Simulation summary

vdW-DF-C09 run on ZrMoTe8 (P422), (100) surface, 6.5 Å film finished: workfunction = 4.85 eV
DFT (PBEsol) run on CuW(110) (P4/mmm), 7.5 Å thick finished: workfunction = 4.49 eV
DFT (PBEsol) run on AlGaAu, (110) film, approximately 11 Å thick, with Sn on the outermost Al sites finished: workfunction = 4.37 eV
DFT (PBEsol) run on AlBNAs (Cm), (010) surface, 3.9 Å film finished: workfunction = 4.26 eV
DFT (PBEsol) run on Ta2Se(100) (P4/nmm), 6.7 Å thick finished: workfunction = 4.03 eV
DFT (PBE) run on W5Nb2(001) (C2/m), 10.5 Å thick finished: workfunction = 3.28 eV
optB86b-vdW run on Sn2K2CTe(11-20) (P3m1), 5.7 Å thick finished: workfunction = 2.25 eV
revPBE run on Cu4Pt(10-11) (R-3m), 9.1 Å thick finished: workfunction = 4.50 eV
RPBE run on NbSe2 (P63/mmc), sheet, 3 layers finished: workfunction = 5.47 eV [experimental value: NbSe2 (P63/mmc): work function = 5.9 eV]
r2SCAN meta-GGA run on SnInAg(010) (Amm2), 8.7 Å thick finished: workfunction = 4.20 eV
WC run on khatyrkite (CuAl2), (101) facet, 5.6 Å thick finished: workfunction = 4.48 eV
optB88-vdW run on CuSn, (10-10) film, approximately 7 Å thick, with Bi on the outermost Sn sites finished: workfunction = 4.64 eV